Computed values

AlBP2 in #12, -1% axial strain in the [010] direction | rev-vdW-DF2 | mean atomic volume: 15.0 A^3/atom
SnGe9 in Imm2, +1.6% uniaxial strain along [001] | GFN1-xTB (tight binding) | mean atomic volume: 25.1 A^3/atom
Ti2NbCo4Al5 in #6, ε_biax = -2.25% in the (100) plane | rVV10 | density of electronic states g(E) within roughly 0.4 eV on either side of the Fermi level: 0.769 states/eV per atom
In3Al2GaO9 in #164, with the lattice vectors of La3Al2GaO9 | DFT (PBE) (remark: doubtful) | density of electronic states g(E) within roughly 0.4 eV on either side of the Fermi level: 0.234 states/eV per atom
3R-MoTe2 in R3m | LDA (VWN) | theoretical Eg^dir: 1.097 eV [expt.: MoTe2 (P63/mmc): smallest direct gap 1.06 eV (roughly, as the A exciton's energy, at an unstated temperature, by spectroscopic ellipsometry, on exfoliated multilayer flakes)]
sphalerite-type CdSe | r2SCAN meta-GGA | bulk modulus B: 52 GPa [expt.: CdSe (P63mc): bulk modulus 53 GPa]
Ta2NbTe6 in Cm | rev-vdW-DF2 | theoretical band-gap energy: 0.00 eV
Ag4AuCuSn2 in Amm2 | PET-OMat-S (machine-learned potential) | frequency of the lowest Γ-point optical mode (negative values denote imaginary frequencies): 28.58 1/cm
MgCdZn2S4 in #156 | MACE-MPA-0 (machine-learned potential) (remark: without LO-TO splitting) | highest-frequency Γ mode without LO–TO splitting: 345 1/cm
ZrSSe, two-dimensional (2D) nanosheet | DFT (PBEsol) (remark: doubtful) | electron affinity (EA): 5.19 eV
Mg2PtPd in #225 | DFT (PBEsol) | theoretical band-gap energy: 0.00 eV
W4C3Si5 in #8 | PET-MAD-S 1.6 (machine-learned potential) (remark: without LO-TO splitting) | highest-frequency Γ mode without LO–TO splitting: 776 1/cm
NaLiB2O4 in #82, at p = 6 GPa | HSE06@PBE | theoretical Eg^dir: 9.013 eV
GeHfO3 in #87 | SevenNet-0 (machine-learned potential) | formation energy per atom: -2.49 eV atom⁻¹
Ga2Al3P4As in #160 | DFT-LDA | hole effective mass (harmonic mean over directions): 0.298 mₑ
CaFCl in #129, ε_biax = -0.75% in the (001) plane | DFT-LDA | a-axis lattice constant: 3.752 Å | lattice parameter c: 6.695 Å | ρ: 3.332 g/cm3 | mean NN distance: 2.481 Å | smallest first-neighbour distance of fluorine: 2.291 Å | first-shell F bond distance (max.): 2.291 Å [expt.: unstrained CaFCl (P4/nmm): a = 3.894, c = 6.818 Å]
PtGeO2 in R-3m | DFT (PBEsol) (remark: doubtful) | formation energy per atom: -0.73 eV atom⁻¹
W2MoTe2SSe3, two-dimensional (2D) nanosheet, biaxially strained in plane by +0.75% | DFT (PBE) | hole effective mass (harmonic mean over directions): 0.506 mₑ | E(ε) − E(0): 1.353 meV per atom | avg. in-plane σ2D (tension > 0): 0.947 N/m
wurtzite MgTe in #186, ε_biax = -2% in the (11-20) plane | DFT (PBEsol) | E(ε) − E(0): 3.899 meV per atom | average in-plane stress (tensile positive): -0.881 GPa
cubic BaTiO3 in #221, ε_biax = -2% in the (111) plane | DFT (PBE) | theoretical Eg^dir: 1.819 eV [expt.: unstrained BaTiO3 (Pm-3m): band gap 3.41 eV (thermal gap from high-temperature equilibrium conductivity (above 600 C), conductivity minimum vs PO2)]
Ba2TiSnO6 in P4/mmm, -1.5% biaxial strain in the (001) plane | rigid-ion Morse (force field) | E(ε) − E(0): 5.187 meV per atom | average in-plane stress (tensile positive): -4.246 GPa
KF in #225 | DFT-LDA | mean atomic volume: 17.2 A^3/atom [expt.: volume 19.11 Å³/atom (diffraction)]
Si3Ge2C3 in #35, ε_biax = -1.5% in the (001) plane | GFN1-xTB (tight binding) | mean atomic volume: 14.0 A^3/atom
NaGe3 in Pm-3m | rSCAN (remark: doubtful) | mean magnitude of the group velocity on the Fermi surface: 7.640 10⁵ m/s
Au3Cd3AlAs in Pmm2, on the lattice of Pt3Cd3AlAs | r2SCAN+rVV10 | density of electronic states g(E) within roughly 0.2 eV on either side of the Fermi level: 0.254 states/eV per atom
HfPtSe2Te2 in #6, ε_biax = -1.5% in the (100) plane | PBE+D3(BJ) | a-axis lattice constant: 6.247 Å | b-axis lattice constant: 3.777 Å | lattice parameter c: 6.127 Å | ρ: 9.041 g/cm3 | mean NN distance: 2.619 Å | smallest first-neighbour distance of platinum: 2.600 Å
K2NiF4-type Sr2TiO4, at p = 6 GPa | CHGNet 0.3.0 (machine-learned potential) | mean atomic volume: 13.4 A^3/atom [expt.: Sr2TiO4 (I4/mmm) at ambient pressure: volume 13.58 Å³/atom (diffraction)]
quaternary Heusler MnCoNiSn | SevenNet-l3i5 (machine-learned potential) | formation energy per atom: -0.15 eV atom⁻¹
cubic perovskite BaRuO3 in #221 | DFT (PBEsol) | mean atomic volume: 12.6 A^3/atom [expt.: BaRuO3 (R-3m): volume 13.78 Å³/atom (diffraction)]
PbBi2SnO6 in #146 | RPBE | hole effective mass (harmonic mean over directions): 1.305 mₑ
lonsdaleite (C), ε_biax = +2% in the (0001) plane | MACE-MPA-0 (machine-learned potential) | E(ε) − E(0): 17.60 meV per atom | average in-plane stress (tensile positive): 23.76 GPa
B2 VRu in #221 | PET-OMat-S (machine-learned potential) | formation energy per atom: -0.22 eV atom⁻¹